Calculated properties

Within r²SCAN+U, SnV3O8 [P1] is found to have an average volume per atom of 10.3 Å^3/atom.
Within DFT (r2SCAN), Fe$_3$Ru [P-6m2] is found to have an average volume per atom of 12.7 Å^3/atom.
Within DFT (r2SCAN), Zr$_3$Tc$_2$Zn [P4/mmm] is found to have an average volume per atom of 18.0 Å^3/atom.
Within DFT (r2SCAN), Mg$_3$(BO$_3$)$_2$ [Pnnm] is found to have an average volume per atom of 9.3 Å^3/atom. In experiments on Mg3(BO3)2 (Pnnm), the volume is 9.29 Å³/atom (diffraction).